1. Mg2Cd3Se3S2 (Cm): WC (remark: doubtful: it includes the strain energy of another functional's geometry) ΔH_mix relative to Mg₂Cd₃Se₅ (Cm) and Mg₂Cd₃S₅ (Cm) 4.254 meV/atom
2. ZnAuZr₂ (P4/mmm): DFT (r2SCAN) DOS within ~0.2 eV of E_F 0.937 states/eV per atom, average v_F 3.667 10⁵ m/s
3. BeO (P42/mnm): Tersoff (force field) average volume per atom 7.9 Å^3/atom [measured: volume = 6.97 Å³/atom (diffraction)]
4. Ga₃In₂NAs₄ (R3m), +3% biaxial strain in the (0001) plane: PET-OMat-S (machine-learned potential) average volume per atom 24.3 Å^3/atom
5. TeAsBr (P3m1): BEEF-vdW G_VRH 9.67 GPa, isotropic Young's modulus in the Voigt–Reuss–Hill (VRH) scheme 23.33 GPa, elastic modulus C11 58.14 GPa, elastic modulus C12 13.05 GPa, elastic modulus C13 3.71 GPa
6. SnIn₃ (Pm3̄m): WC heat of formation 0.00 eV/atom
7. SnHfS₂Se₂ (P3̄m1), -1% biaxial strain in the (0001) plane: PBE0 calculated bandgap 1.36 eV
8. Bi₃Mg₄Cs (P4/mmm): rSCAN calculated bandgap 0.96 eV
9. ordered Zn₀.₅Cd₀.₅P₂ (Pc), +3% shear strain between [010] and [001]: r2SCAN+D4 ε_∞ (isotropic average) 8.968, mean long-wavelength refractive index 2.995
10. GaIr₂Sc (Fm3̄m), +2% biaxial strain in the (110) plane, other dimensions held: hybrid DFT (HSE06) lowest optical-branch frequency at the BZ center (negative for an imaginary mode) 146.9 cm⁻¹
11. Al₂ScCNO (R3̄m): MACE-MPA-0 (machine-learned potential) average volume per atom 11.3 Å^3/atom
12. AgAu₅ (P6̄2m): DFT-PBEsol average volume per atom 17.0 Å^3/atom